Simulation summary

crystal & symmetry & system & functional & remark & cell volume per atom [Å^3/atom] & measured \\
\hline
TaNb5N6 & P-62m & - & r2SCAN & - & 10.7 & - \\
CoRuO3 & R3c & - & PET-OMat-S (machine-learned potential) & not the ground state & 10.5 & - \\
BaNi2AsP & Cmmm & 1:1 superlattice & MACE-MPA-0 (machine-learned potential) & - & 19.4 & - \\
ordered Hg0.5Zn0.5Se0.5Te0.25S0.25 & P3m1 & 1:1 superlattice & r2SCAN & - & 26.5 & - \\
ordered Mo0.5W0.5O3 & Fm-3m & 1:1 superlattice & PBE & - & 14.0 & - \\
ordered HfSi0.5Ge0.5O4 & Cmmm & 2:2 superlattice & PBEsol & - & 10.5 & - \\
Fe2CuPtNi4 & P2/m & 2:2 superlattice & EAM (force field) & - & 11.5 & - \\
La2SbO2 & I4/mmm & - & MACE-MPA-0 (machine-learned potential) & - & 22.9 & - \\
ordered Ba0.5Sr0.5F2 & P4/mmm & 1:1 superlattice & PBEsol & - & 17.8 & - \\
ordered In0.25Ga0.25Al0.5As0.75Sb0.25 & P1 & 1:1 superlattice & PBEsol & - & 25.5 & - \\
Cd3ZnS2TeSe & Pm & 1 + 1 superlattice & PBE & - & 27.8 & - \\
Li2TaSbS6 & R3 & 2:2 superlattice & PET-OMat-S (machine-learned potential) & - & 19.9 & - \\
NbMoCr2Al2C2 & P3m1 & 1 + 1 superlattice & PET-OMat-S (machine-learned potential) & - & 12.7 & - \\
Ru4CuNi & P-3m1 & 1:1 superlattice & PBEsol & - & 12.8 & - \\
ordered SnS0.75SeTe0.25 & P3m1 & - & rev-vdW-DF2 & - & 25.7 & - \\
NbWS4 & P-6m2 & - & vdW-DF-cx & - & 18.3 & - \\
ordered CsNaTe0.5S0.5 & P4mm & 1:1 superlattice & PET-MAD-S 1.6 (machine-learned potential) & - & 34.8 & - \\
TaNbCN & P3m1 & 2:2 superlattice & PBEsol & - & 10.7 & - \\
Ni4Co & I4/m & - & PBEsol & - & 10.4 & - \\
CsSnClI2 & Pmmm & - & PBEsol & - & 40.7 & - \\
In2AlBN4 & P3m1 & 1:1 superlattice & PET-OMAD-S (machine-learned potential) & - & 11.8 & - \\
RbLaHfZrO6 & Cm & 1:1 superlattice & PBE & - & 14.5 & - \\
ordered Cd0.5Zn0.5Te & P3m1 & - & PBEsol & - & 30.7 & - \\
MnFeNi2Ge2 & P-6m2 & 2:2 superlattice & PET-OMat-S (machine-learned potential) & - & 12.4 & - \\
TiVCo4Sn2 & P4/mmm & 1:1 superlattice & PET-OMat-S (machine-learned potential) & - & 13.9 & - \\
ordered ZnS0.5Te0.25Se0.25 & P-4m2 & 1:1 superlattice & SevenNet-l3i5 (machine-learned potential) & - & 23.3 & - \\
ordered CoNiSi0.5Ge1.5 & P1 & 2:2 superlattice & PBE & - & 13.1 & - \\
ZrMoN2 & P-6m2 & - & LDA & - & 10.5 & - \\
GaNiZn2Sb2 & P-4m2 & 2:2 superlattice & PBEsol & - & 19.5 & - \\
LiTaO3 (lithium tantalate) & R-3c & - & r2SCAN & - & 10.6 & LiTaO3 (R3c): volume 10.57 Å³/atom (293 K, diffraction) \\
chalcopyrite silver gallium selenide & I-42d & - & PBEsol & - & 24.3 & volume 24.42 Å³/atom (diffraction) \\
alpha-ferrous sulfate & - & - & PBE+U & - & 11.8 & FeSO4 (Pnma): volume 11.81 Å³/atom (293 K, diffraction) \\